DFT results

| Crystal | Space group | Case | Method | Remark | Result | observed |
|---|---|---|---|---|---|---|
| YScTa$_2$O$_8$ | P2, #3 | (010)-plane biaxial strain: +1.5%, cell clamped out of plane | r2SCAN meta-GGA | - | calculated min. direct gap 4.559 eV | - |
| ordered Cd$_{0.25}$Zn$_{0.75}$O | Cm, #8 | (100)-plane biaxial strain: +2%, cell clamped out of plane | HSE06@PBE | - | calculated band gap 1.89 eV | Cd0.25Zn0.75O (alloy, P63mc): band gap 2.46 eV (film, near-band-edge luminescence) |
| Sr2RuSnO6 | C2/m | +4.5% shear deformation between [010] and [001] | DFT (PBEsol) | - | mean density of states in a window of roughly ±0.2 eV centred on E$_F$ 0.494 states/eV per atom; spin polarisation near the Fermi level -99.53 %; largest on-site spin moment 1.375 Bohr magnetons; E(ε) − E(0) 3.976 meV/atom; τ$_{shear}$ 2.325 GPa | - |
| CuPt-ordered InP$_{0.5}$As$_{0.5}$ | - | +1% axial strain in the [0001] direction | PBE+SOC | - | volume per atom 28.1 Å^3/atom | - |
| ordered Ge$_{0.5}$Si$_{0.5}$C | P3m1, #156 | same cell size and shape as SnSiC$_2$ | HSE06@PBE | - | calculated min. direct gap 3.705 eV | - |
| Lu2AsPO8 | I-4m2 | +0.8% biaxial strain in the (100) plane | DFT (PBEsol) | - | E(ε) − E(0) 1.568 meV/atom; average in-plane stress (σ$_{xx}$ + σ$_{yy}$)/2 (tensile > 0) 2.986 GPa | - |
| InGaPAs | R3m | - | DFT (PBEsol) | doubtful: so small a gap may close between the k-points | calculated band gap 0.02 eV | - |
| WC-type VC | - | biaxially strained by -2% in the (0001) plane | DFT (PBEsol) | - | out-of-plane strain normal to (0001) 0.967 % | - |